According to PET-MAD-S 1.6 (machine-learned potential), VNbCN [P3m1] has a volume of 10 Å³ per atom. At the PBE level, ordered BaTe0.25Se0.75 [Pm-3m] (remark: doubtful: it includes the strain energy of another functional's geometry) shows an energy of mixing ΔE_mix (reference states: BaSe and BaTe, both in space group Fm-3m) of 18.41 meV/atom. According to PBEsol, ordered In0.5Al0.5Sb [P-4m2] (-1.5% isotropic strain within the (001) plane) has a strain perpendicular to the (001) plane of 1.587 %. According to HSE06@PBE, zinc blende ZnS [F-43m] (2.5 GPa) has a calculated band-gap energy of 3.6 eV. In the lab, ZnS (F-43m) at ambient pressure shows a band gap of 3.7 eV (295 K, optical transmission).